K2PuCl6 (C2/m): calculated and measured properties

Volume. Calculations give 29.19 Å³/atom with r²SCAN+rVV10, 30.01 Å³/atom with GGA-PBEsol, 33.9 Å³/atom with PET-OMat-S (machine-learned potential), 31.19 Å³/atom with r²SCAN+U, 30.33 Å³/atom with r²SCAN, 33.72 Å³/atom with HSE and 33.99 Å³/atom with MACE-MPA-0 (machine-learned potential). Measurements give 31.14 Å³/atom (diffraction).